Calculations on CaSiN2 [Pbca] with DFT-LDA yield a heat of formation of -1.6 eV atom⁻¹.
With RPA, we obtain for AlH3 [R-3c] (with r2SCAN cell and atomic positions) a heat of formation of -0.1 eV atom⁻¹. When it is measured, the formation enthalpy is -11.4 kJ/mol, or -0.02954 eV/atom (powder, calorimetry).